First-principles data

With MS2, we obtain for a sheet of Mn2VSbS5 a magnetization M of 1.3 Bohr magnetons per atom.

Calculations on BaCr2P2O10 (Fddd) with PBE+U yield a magnetization M of 0.3 Bohr magnetons per atom.

Calculations on Pb2NbTiO6 (P4/mmm, #123) with DFT (LDA) yield a magnetization M of 0.0 Bohr magnetons per atom.

With DFT-PBE, we obtain for FeNiN (P4/mmm, #123) ((001) in-plane biaxial strain of +0.5%) a magnetization M of 0.8 Bohr magnetons per atom.

Calculations on WVO4 (P2/m, #10) (under uniaxial strain of +1.5% in the [001] direction) with DFT-PBE yield a magnetization M of 0.0 Bohr magnetons per atom.

With DFT-r2SCAN, we obtain for CuCoMnO4 (Cmcm, #63) a magnetization M of 0.1 Bohr magnetons per atom.

Calculations on VHI (P63/mmc) with DFT-HSE06 yield a magnetization M of 1.0 Bohr magnetons per atom.

Calculations on NiCo2B (Pnma, #62) ((001) in-plane biaxial strain of +1.5%) with DFT-PBEsol yield a magnetization M of 0.6 Bohr magnetons per atom.

With DFT-PBEsol, we obtain for Fe2SbTe (P-6m2, #187) a magnetization M of 0.6 Bohr magnetons per atom.

Calculations on Ta2TiVO8 (Imm2, #44) with PW91 yield a magnetization M of 0.2 Bohr magnetons per atom.

Calculations on MgCuO3 (R-3, #148) with AM05 yield a magnetization M of 0.2 Bohr magnetons per atom.

With DFT-PBEsol, we obtain for MnFe (Pm-3m, #221) (under uniaxial strain of +1.5% in the [111] direction) a magnetization M of 1.5 Bohr magnetons per atom.

With DFT-PBE, we obtain for LaYCo4P4 (C2/m, #12) ((001) in-plane biaxial strain of -1%) a magnetization M of 0.3 Bohr magnetons per atom.

With PBE+D3(BJ), we obtain for MoReS3Se (P3m1, #156) ((0001) in-plane biaxial strain of +1.2%) a magnetization M of 0.0 Bohr magnetons per atom.

With rSCAN, we obtain for VAl3O6 (R3, #146) a magnetization M of 0.2 Bohr magnetons per atom.

When Ba2CoWO6 (Fm-3m) is measured, the saturation moment per atom is 0.21 μB (in a saturating field, 1.6 K, pulsed-field magnetization). Calculations on double perovskite Ba2CoWO6 with DFT-PBEsol yield a magnetization M of 0.3 Bohr magnetons per atom.